compound & space group & case & theory & result & measured \\
\hline
rhombohedral PbSnSeTe & R$\bar{3}$m, No. 166 & - & PET-OMat-S (machine-learned potential) & volume 31 Å3/atom & - \\
sanmartinite (zinc tungstate) & - & -1.2% [001] uniaxial strain & PBEsol & strain energy 1.005 meV/atom; uniaxial normal stress (compression negative) -2.443 GPa & - \\
cubic AgBa$_{2}$ReO$_{6}$ & Fm$\bar{3}$m, No. 225 & - & RPA@r²SCAN & formation energy from the elements -2.1 eV/atom & - \\
tetragonal TaNi & P4/nmm, No. 129 & lattice parameters set to TaPd values & PBEsol & ρ$_{ph}$(300 K) in the ab plane 20.78 μΩ-cm; phonon-limited resistivity along the c axis at 300 K 36.84 μΩ-cm; electron-phonon coupling strength λ 0.419; average distance an electron travels between collisions at 300 K 5.365 nm & - \\
K2ZnSiTe4 & I-42m & - & LDA & volume 29 Å3/atom & - \\
YIrRh2C & P4/mmm & - & PET-OMat-S (machine-learned potential) & volume 15 Å3/atom & - \\
Ca3PBr3 & Pm-3m & - & PBEsol & static relative permittivity 11 & - \\
tetragonal AgAlSiSe$_{4}$ & I$\bar{4}$, No. 82 & -2% [001] uniaxial strain & MS-B86bl & strain energy 0.860 meV/atom; uniaxial normal stress (compression negative) -0.501 GPa & - \\
hexagonal Sr$_{2}$PdCuP$_{2}$ & P$\bar{6}$m2, No. 187 & - & PBEsol & wavenumber of the lowest-lying optical phonon at the Brillouin zone centre (negative if imaginary) 85.57 cm⁻¹ & - \\
cubic NaBaAs & F$\bar{4}$3m, No. 216 & - & r2SCAN & ⟨ε$_{∞}$⟩ 6.021; static refractive index n(0) averaged over directions 2.454; refractive index difference n$_{e}$ − n$_{o}$ 0.000 & - \\
La2TeSeS & P2/m, no. 10 & - & SCAN+rVV10 & volume 34 Å3/atom & - \\
SrPdP & P-6m2 & - & LDA+SOC & electronic density of states near the Fermi level (within about 0.2 eV) 0.489 states/eV per atom; Fermi-surface average of v$_{F}$ 5.585 10⁵ m/s & - \\
rhombohedral In$_{6}$AlAs$_{6}$Sb & R3m, No. 160 & - & r2SCAN & c$_{44}$ 25.09 GPa; Hill-averaged Poisson ratio 0.286; empirically predicted hardness H$_{V}$ 4.266 GPa; v$_{L}$ (polycrystal) 4.200 km/s; shear sound speed (polycrystalline) 2.299 km/s; Debye temperature derived from elastic moduli 249.7 K & - \\
Ir3Al5 & P2/m & - & r2SCAN & density ρ 9.307 g cm⁻³; nearest-neighbor distance averaged over all atoms 2.494 Å; unit cell dimension a 6.617 Å; cell length b 2.896 Å; lattice parameter c 6.738 Å; conventional unit-cell parameter β 100.5 degrees & - \\
anticotunnite lithium oxide & - & +1% axial strain along [010] at fixed cross-section & r²SCAN+D4 & wavenumber of the lowest-lying optical phonon at the Brillouin zone centre (negative if imaginary) 158.5 cm⁻¹; ⟨ε$_{∞}$⟩ 2.866; static refractive index n(0) averaged over directions 1.693 & unstrained Li2O (Fm-3m): electronic permittivity 2.68 (infrared reflectivity); unstrained Li2O (cubic, Fm-3m): refractive index 1.644 (at 589 nm, 298 K) \\
tetragonal Mo$_{4}$Ru & I4/m, No. 87 & - & r²SCAN+SOC & electronic density of states near the Fermi level (within about 0.2 eV) 0.911 states/eV per atom & - \\